Simulation summary

wurtzite GaAs was studied in HSE06, where its computed smallest direct gap equals 1.379 eV. Measurements on GaAs (zincblende, F-43m) find a band gap of 1.43 eV.

MgPtO2 (R-3m) was studied in PET-OMat-S (machine-learned potential), where its elastic stiffness constant C11 equals 210.9 GPa, its elastic stiffness constant C12 equals 165.9 GPa, its elastic stiffness constant C13 equals 120.3 GPa, its elastic stiffness constant C33 equals 253.4 GPa and its elastic stiffness constant C44 equals -153.7 GPa.

Within PBE, titanium cobalt nickel silicide (Ti3Co2NiSi3) (Amm2) (under biaxial strain of +2.25% in the (001) plane) is found to have a N(E) within ~0.2 eV of E_F of 0.764 states/eV per atom, an E(ε) − E(0) of 13.26 meV/atom and an average in-plane stress (tensile positive) of 7.110 GPa.

RhCo3Ni4Al8 (P4/mmm) (-1.2% uniaxial strain along [001]) was studied in PET-OMAD-S (machine-learned potential), where its volume equals 11.7 Å³ per atom.

FeCo4 intermetallic (C2/m) ([100] axis strained uniaxially by +2%) was studied in MEAM (force field), where its E(ε) − E(0) equals 3.894 meV/atom and its tension-positive uniaxial stress equals 5.329 GPa.

Within Tersoff (force field), α-quartz SiO2 (P3221) is found to have a ΔE (vs. P6222 phase) of -14.15 meV/atom.

ordered In0.5Ga0.5Se (P4/mmm) ((001) in-plane biaxial strain of +4.5%, no out-of-plane cell relaxation) was studied in PBEsol, where its N(E) within ~0.2 eV of E_F equals 0.445 states/eV per atom, its E(ε) − E(0) equals 32.88 meV/atom and its average in-plane stress (tensile positive) equals 4.723 GPa.

wurtzite InSb was studied in PET-OMat-S+D3(BJ) (machine-learned potential), where its volume equals 35.1 Å³ per atom. When InSb (F-43m) is measured, the volume is 33.98 Å³/atom (diffraction).

Ga2SeS (R3m) was studied in r2SCANh, where its computed smallest direct gap equals 2.032 eV.

Within HSE06@PBE, Sn4Pb2SSe5 (Cm) ([001] axis strained uniaxially by -1%) (remark: doubtful: the step to a band edge, which was taken from another method's bands, may not hold here) is found to have a computed bandgap of 0.27 eV.

Within PBEsol, MoGeSi (I4mm) ((001) in-plane biaxial strain of +3%, no out-of-plane cell relaxation) is found to have an E(ε) − E(0) of 34.85 meV/atom and an average in-plane stress (tensile positive) of 12.13 GPa.

Within PBE0@PBE, a 2D sheet of BiSb3S6 (+2% in-plane uniaxial strain perpendicular to the shortest lattice vector) is found to have a computed smallest direct gap of 2.979 eV.